[a study of an altermagnet's splitting in HSE06 (with r2SCAN's k-mesh correction)] MnO₂ [P2₁/c]: mean altermagnetic splitting in HSE06 = 0.052 eV
[DFT (PBE)] Bi₂O₃ [Pnma]: density = 9.79 g/cm³, energy above competing phases = 95 meV/atom, cohesive energy = 3.98 eV/atom; vs observed: Bi2O3 (P21/c): cohesive energy 1735.6 kJ/mol (298.15 K, enthalpy of atomisation at 298 K); Bi2O3 (α, P21/c): density 9.2 g/cm³ (directly measured density)
[DFT (r2SCAN)] CsNaCdO2 [C2/c]: formation energy = -1.32 eV/atom
[r2SCAN+rVV10] TlAsCl₄ [P1̄]: volume = 28.5 Å³/atom
[DFT (r2SCAN)] Gd₃AgGa₅ [R32]: shear modulus = 46 GPa, Young's modulus = 115 GPa
[DFT (r2SCAN)] CaTa₂O₆ [P4/mmm]: density = 6.85 g/cm³, energy above competing phases = 54 meV/atom, cohesive energy = 7.13 eV/atom
[r2SCAN+U] FeAlF₆ [Imma]: largest atomic moment = 4.11 μB, magnetisation = 0.00 T, lead of parallel spins over the best other order = -38.7 meV per magnetic atom
[r2SCAN+rVV10] ε-Ag₂V₄O₁₁: volume = 11.7 Å³/atom; vs observed: volume 12.13 Å³/atom (diffraction)
[G0W0 with the Bethe-Salpeter equation (from r2SCAN)] K2TlAc3Se6 [C2/m]: energy of the lowest direct exciton by G0W0 and the Bethe-Salpeter equation = 3.57 eV, calculated binding energy of the exciton that the optical gap counts = 0.26 eV
[DFT (r2SCAN)] Cd₃Si₁₃P₁₂Cl₁₀ [P31m]: formation energy = -0.60 eV/atom
[DFT (r2SCAN)] NbAuAl [P6₃/mmc]: calculated band gap = 0.00 eV
[DFT (r2SCAN)] B₂O₃ [C2]: calculated least direct gap = 6.94 eV
[DFT (r2SCAN)] LiAlF₄ [P2/c]: calculated least direct gap = 9.04 eV
[DFT (r2SCAN)] argyrodite Li₆O(PO₄)Cl: density = 2.26 g/cm³, energy above competing phases = 5 meV/atom, cohesive energy = 4.54 eV/atom
[r2SCAN+rVV10] BiCdO₂Br [Cmcm]: net magnetic moment = 0.00 μB/atom
[r2SCAN+U] NiCrO₃ [R3̄]: largest atomic moment = 2.06 μB, size of the spin polarisation at Fermi level = 100 %